First-principles data

crystal & symmetry & method & volume [Å³/atom] & measured \\
\hline
molybdenum telluride (MoTe2) & No. 205 & DFT (PBEsol) & 24.5 & MoTe2 (P63/mmc): volume = 24.96 Å³/atom (diffraction) \\